Computed values

Calculations on BaNb$_{3}$O$_{9}$Sr$_{2}$ in P4/mmm (-2.25% biaxial strain in the (001) plane) with GGA-PBEsol yield a volume of 12.8 Å³ per atom. With GGA-PBEsol, we obtain for CsSb$_{2}$ in Fd-3m a volume of 33.6 Å³ per atom. With GGA-PBE, we obtain for Bi$_{3}$SbZn$_{4}$ in P-6m2 a DOS within ~0.2 eV of E$_{F}$ of 0.376 states/eV per atom. With EAM (force field), we obtain for Fe$_{2}$NiPt in Cmmm (+3% biaxial strain in the (010) plane) a volume of 11.8 Å³ per atom. With r²SCAN, we obtain for HgSTeZn in R3m a volume of 27.2 Å³ per atom. Calculations on tellurium-I (-0.75% biaxial strain in the (10-10) plane) with PET-OMAD-S (machine-learned potential) yield a ΔE vs. the undeformed cell of 0.400 meV atom⁻¹ and an average in-plane stress (σ$_{xx}$ + σ$_{yy}$)/2 (tensile > 0) of -0.240 GPa. Calculations on O$_{4}$Sn$_{3}$Zn in P4mm with rev-vdW-DF2 yield a calculated lowest direct band-gap energy E$_{dir}$ of 1.690 eV. Calculations on TiWO5 in Pmn21 (+2.4% shear strain between [100] and [001]) with PET-OMat-S (machine-learned potential) yield a ΔE vs. the undeformed cell of 0.485 meV atom⁻¹ and a shear stress component of 0.467 GPa. Calculations on hexagonal Mg$_{2}$Ni (-1.2% biaxial strain in the (10-10) plane) with GGA-PBEsol yield a volume of 16.3 Å³ per atom. Experimentally, unstrained Mg2Ni (P6222) has a volume of 17.25 Å³/atom (diffraction). Calculations on Bi$_{2}$Ni$_{2}$Sr in P2$_{1}$/m with GGA-PBE yield a volume of 23.1 Å³ per atom. With PET-OMAD-S (machine-learned potential), we obtain for BaPb2Zr3O9 in Amm2 a volume of 14.5 Å³ per atom. With r²SCAN, we obtain for wurtzite GaAs in P63mc (-1.5% uniaxial strain along [11-20]) (remark: without LO-TO splitting) a highest optical phonon frequency at Γ of 275 1/cm. Measurements on GaAs (P63mc) find a highest zone-centre phonon of 267 cm⁻¹ (nanostructure, Raman scattering at room temperature). With MACE-MPA-0 (machine-learned potential), we obtain for S$_{4}$Tl$_{2}$ZnZr in C2/m a lowest optical-branch frequency at the BZ center (negative for an imaginary mode) of -53.31 1/cm. With GGA-PBEsol, we obtain for ordered Cd$_{0.8}$Zn$_{0.2}$Te in Cm (-1.5% biaxial strain in the (001) plane, other dimensions held) an effective mass of electrons of 0.07 m_0. With GW (G0W0@PBEsol), we obtain for AlO$_{6}$ScY$_{2}$ in P-6m2 a calculated lowest direct band-gap energy E$_{dir}$ of 5.541 eV. Calculations on SnSiO4 in Imm2 with rigid-ion Morse (force field) (remark: without LO-TO splitting) yield a highest optical phonon frequency at Γ of 1025 1/cm.